First-principles data

Crystal; Space group; Case; Method; Remark; Result; experiment
Zr2CuSe4; Fd-3m, no. 227; +1% biaxial strain in the (110) plane; DFT (PBEsol); -; "electronic density of states near the Fermi level (within about 0.4 eV) 0.380 states/eV per atom; strain energy per atom 1.394 meV/atom; average in-plane normal stress (+ tensile, − compressive) 1.044 GPa"; -
GaInAsBi; Pmm2, no. 25; -; PET-OMat-S (machine-learned potential); -; frequency of the lowest Γ-point optical mode (negative values denote imaginary frequencies) 37.70 cm-1; -
Mn3Ni3AsP2; P-6; -; PET-OMat-S (machine-learned potential); -; V/N 11.9 Å³ per atom; -
ZrSiS; P4/nmm; -0.8% biaxial strain in the (110) plane; DFT (PBEsol); -; "a-axis length 3.506 Å; unit-cell edge length c 7.977 Å; density ρ 5.126 g/cc; mean nearest-neighbor separation 2.564 Å; minimum first-shell distance around S 2.613 Å; longest center-to-vertex distance in the S coordination polyhedron 2.781 Å"; "unstrained ZrSiS (tetragonal layered, P4/nmm): a = 3.546, c = 8.055 Å; unstrained ZrSiS (tetragonal, P4/nmm): density 4.96 g/cm³ (calculated from X-ray cell)"
Ba3Ti2SnO9; Amm2, no. 38; +0.8% uniaxial strain along [001]; DFT (PBE); -; average electron effective mass 2.58 m₀; -
Ba2SrSO6; Fm-3m, no. 225; -; PET-MAD-S 1.6 (machine-learned potential); -; frequency of the lowest Γ-point optical mode (negative values denote imaginary frequencies) 122.7 cm-1; -
Lu2CuGa8; P4/mmm; -; DFT (PBE); -; V/N 18.3 Å³ per atom; -
GaAlBP3; C2221; -; DFT (PBE); -; V/N 17.3 Å³ per atom; -
KLiO8I2; R-3m, no. 166; at 5 GPa; DFT (PBEsol); -; relative change in volume ΔV/V_0 -14.12 %; -
RePtSb; F-43m, no. 216; on the lattice of MnPtSb; DFT (r2SCAN); -; "electronic density of states near the Fermi level (within about 0.2 eV) 0.593 states/eV per atom; average electron speed at the Fermi level 4.123 10⁵ m/s; DOS spin polarization near E_F -33.28 %; maximum atom-resolved spin moment 3.131 Bohr magnetons"; -
YLaAl2O6; P-3m1, no. 164; -; SevenNet-0+D3(BJ) (machine-learned potential); -; formation enthalpy -3.25 eV per atom; -
IrPtS2Te2; Cm, no. 8; -; PBE+D3(BJ); -; "minimum first-shell distance around Te 2.593 Å; longest center-to-vertex distance in the Te coordination polyhedron 2.638 Å"; -
Ta9Co2S6; P-62m, no. 189; -1.5% biaxial strain in the (0001) plane; DFT (PBE); -; "electronic density of states near the Fermi level (within about 0.4 eV) 0.534 states/eV per atom; strain energy per atom 5.119 meV/atom; average in-plane normal stress (+ tensile, − compressive) -3.037 GPa"; -
GaAl2AsSb2; P3m1; -; DFT (PBE); -; V/N 27.8 Å³ per atom; -
SnGeSi2O8; Imm2, no. 44; at 5 GPa; DFT (PBEsol); -; "a-axis length 6.112 Å; b-axis lattice constant 6.258 Å; unit-cell edge length c 5.739 Å; density ρ 5.681 g/cc; mean nearest-neighbor separation 1.798 Å"; -
InCoF4; P-43m, no. 215; -; CHGNet 0.3.0 (machine-learned potential); -; V/N 17.7 Å³ per atom; -
FeTaTe4; P2/m, no. 10; -; rev-vdW-DF2; -; mean bond length between the Ta site and its 6 nearest neighbours 2.774 Å; -
ordered Hg0.5Cd0.5Te; R3m, no. 160; -; DFT (PBEsol); -; "C44 12.15 GPa; VRH Poisson's ratio 0.348; longitudinal sound velocity v_l (polycrystalline) 2.964 km s⁻¹; transverse wave speed c_T in a polycrystalline solid 1.430 km s⁻¹; Debye characteristic temperature from elastic data 147.2 K"; -
wurtzite AlN; P63mc; +1.2% shear strain between [0001] and [1-100]; RPBE+D4; without LO-TO splitting; top zone-centre optical mode 735 cm-1; AlN (F-43m): highest zone-centre phonon 646 cm⁻¹ (film, infrared spectroscopic ellipsometry)
TiHfPTe2; -; isolated sheet; RPBE; -; electronic density of states near the Fermi level (within about 0.2 eV) 0.434 states/eV per atom; -
NbMo3C2N2; P3m1; -; r2SCAN+D3(BJ); -; electronic density of states near the Fermi level (within about 0.2 eV) 0.267 states/eV per atom; -
LaYTi2O6; Pm, no. 6; -; WC; -; magnetic moment 0.20 Bohr magnetons per atom; -
ordered InTe0.5Se0.5; -; isolated sheet, +1% biaxial strain in its plane; HSE06@PBE; -; calculated band-gap energy 1.62 eV; -
ZrWSi4; F222, no. 22; -; MACE-MPA-0 (machine-learned potential); -; B_0 175 GPa; -
ordered W0.5Mo0.5Te2; P2_1/m, no. 11; +3.6% uniaxial strain along [100]; PBE+D3(BJ); -; "strain energy per atom 12.48 meV/atom; σ_uniaxial (tensile > 0) 4.438 GPa"; -
TaMoCuAl5; P4/mmm; -2% biaxial strain in the (001) plane; SevenNet-0 (machine-learned potential); -; V/N 14.9 Å³ per atom; -
In3Ga2AlN6; P3m1, no. 156; -; DFT (PBE); doubtful: it includes the strain energy of another functional's geometry; formation enthalpy -0.26 eV per atom; -
Ba2PdO3; Immm, no. 71; +3% biaxial strain in the (001) plane; MACE-MPA-0 (machine-learned potential); -; "strain energy per atom 12.26 meV/atom; average in-plane normal stress (+ tensile, − compressive) 3.400 GPa"; -
ordered Sn0.5Ge0.5Se2; I-4, no. 82; +1.5% biaxial strain in the (001) plane; PET-OMat-S+D3(BJ) (machine-learned potential); doubtful: it relaxed to a cell whose proportions differ from the given one's by over 8%; "strain energy per atom 0.614 meV/atom; average in-plane normal stress (+ tensile, − compressive) 0.225 GPa"; -
In2SbP; P-4m2; -; revPBE; -; formation enthalpy -0.15 eV per atom; -
Zr2SnPtS8; C2/m, no. 12; -; GFN1-xTB (tight binding); -; V/N 20.2 Å³ per atom; -
InGa5P3As3; Pm; -; GFN1-xTB (tight binding); -; frequency of the lowest Γ-point optical mode (negative values denote imaginary frequencies) 39.79 cm-1; -